Computed values

Au2SrZn in R-3m by HSE06 hybrid DFT → volume 24.0 Å³/atom
HV in Cccm by vdW-DF3-opt2 → theoretical band gap 0.00 eV
NOV in P21/c by DFT (PBEsol) → formation energy -1.44 eV/atom
GeIr6Pb5 in R32 by DFT (PBEsol) → volume 19.9 Å³/atom
H4SnNI3 in R3 by rVV10 → mean electron effective mass 0.65 m_e
NiGeO3 in R3c by PBEsol+DMFT (remark: not the ground state) → largest lasting moment of a d shell in the paramagnet 1.874 μB, largest instantaneous moment of a d shell 1.909 μB
phenacite-type Ge3N4, +3.6% shear strain between [1-100] and [11-20] by HSE06+BSE → refractive index at 589 nm with excitons 2.217; vs experiment: unstrained Ge3N4 (Fd-3m): refractive index 2.4 (Brillouin scattering combined with laser ultrasonics)
CN2Nb2Ti in I4/mmm by DFT (PBEsol) → volume 10.4 Å³/atom
Nb2TaW3 in Cmm2 by HSE06 hybrid DFT → density of states within about 0.2 eV of the Fermi level 0.640 states/eV per atom
Br2O2Sr2Zn in C2/m by B3LYP+SOC → theoretical band gap 5.46 eV
S6Sn2V in R-3 by HSE06+D3(BJ) → formation energy -0.64 eV/atom
B2Ta in Pmmn by BEEF-vdW → density of states within about 0.2 eV of the Fermi level 0.487 states/eV per atom, shear modulus (Hill average) 161.4 GPa, Young's modulus (Hill average) 398.8 GPa, Poisson's ratio (Hill average) 0.235, longitudinal speed of sound in a polycrystal 6.615 km/s, transverse speed of sound in a polycrystal 3.892 km/s; vs experiment: B2Ta (P6/mmm): shear modulus 228 GPa (powder), Young's modulus 550 GPa
MnPtNi4 in Cmmm, +1.5% uniaxial strain along [100] by HSE06 hybrid DFT → net magnetic moment 1.33 μB/atom
Co2MnPd in P4mm, at 6 GPa by r2SCAN meta-GGA → net magnetic moment 1.95 μB/atom
BaHfP2O8 in C2/m, +0.75% uniaxial strain along [001] by r2SCAN meta-GGA → lowest optical phonon at the zone centre (negative if imaginary) 44.11 cm⁻¹, mean electronic relative permittivity 2.823, long-wavelength refractive index (mean over directions) 1.680
Br3Ca3P in Pm-3m, -0.5% uniaxial strain along [001] by DFT (PBEsol) → volume 27.8 Å³/atom
ZnRh2In in Fm-3m by PBEsol+D3(BJ)-ATM → volume 14.4 Å³/atom
Br4InRbTl2 in P2/m by PET-MAD-S 1.6 (machine-learned potential) → bulk modulus 17 GPa
Al3TaTi2 in Pmmm by DFT (PBEsol) → lowest optical phonon at the zone centre (negative if imaginary) 71.90 cm⁻¹, electron-phonon coupling constant λ 0.438, electrons' mean free path at 300 K 6.212 nm
HfNa2O6S in R-3 by MACE-MPA-0 (machine-learned potential) → elastic constant C44 84.47 GPa, Poisson's ratio (Hill average) 0.288, longitudinal speed of sound in a polycrystal 7.163 km/s, transverse speed of sound in a polycrystal 3.910 km/s, elastic Debye temperature 593.5 K
In2Te4Zn in I-4, on the lattice of CdIn2Te4 by DD-r2SCANH → theoretical smallest direct gap 1.872 eV; vs experiment: unstrained In2Te4Zn (I-4): smallest direct gap 1.87 eV (reflectivity)
AsFe5Si in P4/mmm, -1% biaxial strain in the (001) plane by HSE06 hybrid DFT → theoretical band gap 0.00 eV
AgCoS2 in C2/m by SCAN (remark: doubtful: it includes the strain energy of another functional's geometry) → formation energy -0.47 eV/atom
CrTi2 in Cmcm, +2.4% uniaxial strain along [010], other dimensions held by MN15-L → density of states within about 0.2 eV of the Fermi level 1.350 states/eV per atom
Ir2PdSi2 in P4/mbm, on the lattice of Co2PdSi2 by DFT (PBEsol) → phonon-limited resistivity at 300 K 9.9 μΩ cm
Hg3S2Te in P63mc by HSE06 hybrid DFT → theoretical band gap 0.00 eV
CGe2PbSi2 in P3m1 by HSE06 hybrid DFT → bulk modulus 85 GPa
BGa5InP7 in R3m by HSE06 hybrid DFT → theoretical band gap 0.72 eV
GaPbTi2Zr2 in I4mm by r2SCAN meta-GGA → density of states within about 0.2 eV of the Fermi level 0.669 states/eV per atom, spin polarisation near the Fermi level 2.21 %, largest spin moment on one atom 0.918 μB
NS3Zn in C2/m by HSE06+D3(BJ) (remark: without LO-TO splitting) → highest zone-center phonon frequency 839 cm-1
AgCo2Ta in P4/mmm, on the lattice of TaAgAl2 by DFT (PBEsol) → resistivity times mean free path, ρλ (in the basal plane) 6.454 10⁻¹⁶ Ω m², resistivity times mean free path, ρλ (along c) 12.99 10⁻¹⁶ Ω m²
S3V2 in R-3c, at 2 GPa by HSE06 hybrid DFT → volume 14.8 Å³/atom